First-principles data

When SiC in P-6m2 is calculated with PBE, the D(E) averaged from about 0.2 eV below to about 0.2 eV above E_F is 0.285 states/eV per atom, the Fermi-surface average of v_F is 10.78 10⁵ m/s and the relative energy E_rel (reference: P3m1 structure) is 1304 meV atom⁻¹.

When BaLi2 in P6/mmm is calculated with PBEsol, the D(E) averaged from about 0.2 eV below to about 0.2 eV above E_F is 0.795 states/eV per atom and the Fermi-surface average of v_F is 4.111 10⁵ m/s.

We ran LDA on bcc V and found that its second-order elastic constant C44 is 8.70 GPa, its Poisson's ratio ν_H in the Hill approximation is 0.443, its longitudinal wave velocity of the polycrystalline aggregate is 6.016 km s⁻¹, its transverse acoustic velocity v_T in polycrystalline form is 1.921 km s⁻¹ and its θ_D from the mean sound velocity is 280.1 K. As measured, it has a C44 of 42.6 GPa (single crystal, 300 K), a Poisson's ratio of 0.365 (bcc), a longitudinal speed of sound of 5.93 km/s (polycrystal, 295 K, ultrasonic interferometry), a transverse speed of sound of 2774 m/s (293 K) and a Debye temperature of 380 K (low-temperature value).

When WMoS3Se in P3m1 (at 2 GPa) is calculated with GW (G₀W₀@LDA) (remark: doubtful), the calculated band gap is 1.10 eV.